First-principles data

BiAl₂O₅ (Pnma), NSP calculation; r²SCAN+rVV10; volume 10.7 Å³ per atom
LiTl₂CuSiTe₄ (Ima2); r²SCAN+rVV10; volume 29.2 Å³ per atom
MgTa₂Mn (Fm-3m), NSP calculation; r2SCAN meta-GGA; volume 15.8 Å³ per atom
YSc4N5 (P63/mmc); r2SCAN meta-GGA; volume 12.0 Å³ per atom
W₂B (ditungsten boride) (I4/mcm); DFT (PBEsol); volume 12.1 Å³ per atom; vs measured: volume 12.26 Å³/atom (diffraction)
FeTiSnO6 (P-421m); r²SCAN+U+rVV10; volume 10.8 Å³ per atom
CaCuSnS2 (Pm); r2SCAN meta-GGA; volume 21.5 Å³ per atom
Zn₅O₄ (P3m1); r2SCAN meta-GGA; volume 12.9 Å³ per atom